DFT results

YBiNb2O8 (yttrium bismuth niobium oxide) (space group C2) by r2SCAN+rVV10 => net magnetic moment 0.00 μB per atom
RbGaCr2O8 (rubidium gallium chromium oxide) (space group C2/m) by DFT-r2SCAN => volume 15.6 Å³ per atom
HgI2 (space group Pna21) by r2SCAN+rVV10 => density 6.26 g/cm³, cohesive energy 1.54 eV/atom [measured: HgI2 (P42/nmc): density = 6360 kg/m³, or 6.36 g/cm³ (298 K), cohesive energy = 1.31 eV per atom (heats of formation)]
RbLu2F7 (rubidium lutetium fluoride) (space group Cmmm) by DFT-r2SCAN (remark: without LO-TO splitting) => highest zone-center phonon frequency 464 cm⁻¹
InGaS2 (indium gallium sulfide) (space group P6_3mc) by r2SCAN+rVV10 => density 4.32 g/cm³, energy above competing phases 43 meV/atom, cohesive energy 3.66 eV/atom
Li-Ag-In compound Li2AgIn (space group F-43m) by DFT-r2SCAN => volume 17.5 Å³ per atom [measured: volume = 17.74 Å³/atom (diffraction)]
Rb6CdO4 (space group P63mc) by DFT-HSE06 => theoretical least direct gap 2.76 eV
LiSi2As3 (space group Cc) by r2SCAN+D4 => density 3.77 g/cm³, energy above competing phases 30 meV/atom
AgI3 (silver iodide) (space group Cm) by r2SCAN+rVV10 => volume 35.9 Å³ per atom
Zn2Pd3O8 (zinc palladium oxide) (space group C2/m), temperature: 300 by Boltzmann equation in PET-MAD, on a structure that the potential relaxed and DFT didn't => mean lattice thermal conductivity at 300 K by the Boltzmann equation in a learned potential 24.85 W/(m K), lattice thermal conductivity in its best direction at 300 K by the Boltzmann equation in a learned potential 34.11 W/(m K), lattice thermal conductivity in its worst direction at 300 K by the Boltzmann equation in a learned potential 9.46 W/(m K), ratio of the best direction's lattice thermal conductivity to the worst's at 300 K by the Boltzmann equation in a learned potential 3.61, mean lattice thermal conductivity with one isotope of each element at 300 K by the Boltzmann equation in a learned potential 25.72 W/(m K), mean width of the phonons, as a share of their frequency, at 300 K by the Boltzmann equation in a learned potential 0.9 %
HfMo2O8 (hafnium molybdenum oxide) (space group I-4m2) by DFT-r2SCAN => net magnetic moment 0.00 μB per atom
L10 ZnPd by r2SCAN+rVV10, from the Fermi surface => mean plasma frequency 7.47 eV
TaNaSi2P4 (space group R3m) by r2SCAN+rVV10 => formation energy -0.44 eV per atom
KSrGaH6 (space group F-43m) by DFT-HSE06 => theoretical least direct gap 3.52 eV
Sr-Cu-Ga compound SrCuGa (space group P-6m2) by r2SCAN, from the optical spectrum => plasma energy of the free electrons 5.74 eV
LuInGa2O6 (space group Ibca) by DFT-r2SCAN => hole mass in the heaviest direction 6.14 mₑ, holes' distance to the next band at their edge 0.06 eV, electrons' least distance to the next band, among the states near their edge 1.86 eV, holes' least distance to the next band, among the states near their edge 0.01 eV, distance from the electrons' edge to the other spin's 0.00 eV, distance from the holes' edge to the other spin's 0.00 eV